DFT results

Calculations on In2Ga2As3Sb (Pm) (+3% biaxial strain in the (001) plane) with PBEsol yield a volume per atom of 27.9 A^3/atom.
With MS2, we obtain for diamond-cubic Ge a volume per atom of 22.8 A^3/atom. In experiments on it, the volume is 22.63 Å³/atom (diffraction).